Computed values

Task: estimate the r2SCAN result for an AcIr2Ga4(102) slab (space group Pnma) (remark: perhaps lowered by a distortion).
Answer: surface energy 1.26 J/m2

Task: estimate the r²SCAN+rVV10 result for KLi2As (space group Pmmn).
Answer: volume 22.9 Å³/atom

Q: What does r2SCAN give for a NaSrAs(20-21) slab (space group P-62m)?
A: The surface energy is 0.71 J/m2.

Task: estimate the r2SCAN result for Mn2Zn5 (space group C2/c).
Answer: bulk modulus 91 GPa

As measured, Ag (P63/mmc) has a volume of 18.04 Å³/atom (diffraction).
Q: What does r²SCAN+rVV10 give for 4H-silver (space group P6_3/mmc)?
A: The volume is 16.9 Å³/atom.

Task: estimate the r2SCAN result for TcFe4Al (space group P-1).
Answer: mean energy of a set of vacancies 1.74 eV

Q: What does r²SCAN+rVV10 give for ZrCd7Sn8Sb8As8 (space group P1)?
A: The density is 5.65 g/cm³, the energy above competing phases is 97 meV/atom, the cohesive energy is 2.90 eV/atom and the states at Fermi level is 0.07 per eV per atom.

Task: estimate the r²SCAN+rVV10 result for Bi8Se7 (space group P-3m1).
Answer: magnetic moment 0.00 μB/atom

Task: estimate the r2SCAN result for Sr3CuZn3 (space group Imm2).
Answer: volume 28.1 Å³/atom

Task: estimate the r2SCAN result for a Pt2InSn2(20-21) slab (space group P6_3/mmc).
Answer: surface energy 0.94 J/m2

Q: What does the study of adsorption in HSE06+D4 (starting from r²SCAN's structures) give for a MoB-type tungsten monoboride(001) slab?
A: The adsorption energy of CO by HSE06+D4 is -2.088 eV.

Q: What does r2SCAN give for Ba6La2Al4O15 (space group Cc)?
A: The density is 5.76 g/cm³, the energy above competing phases is 9 meV/atom and the cohesive energy is 6.11 eV/atom.

Task: estimate the r²SCAN+U result for InMo7(P2O7)8 (space group P-1).
Answer: shear modulus 46 GPa and Young's modulus 110 GPa

Task: estimate the r2SCAN result for a PrAgAs2(102) slab (space group P4/nmm) (remark: on (102), nearest to As and Pr).
Answer: barrier to splitting gaseous H2 in r2SCAN 0.53 eV, barrier to splitting adsorbed H2 in r2SCAN 0.68 eV and transition-state energy for splitting H2 in r2SCAN 0.53 eV

Task: estimate the r2SCAN result for the (103) surface of BiIn2Te3 (space group Immm).
Answer: work function 4.34 eV

Task: estimate the HSE06 result for ZnAl2GeN4 (space group I-42m).
Answer: calculated band gap 4.23 eV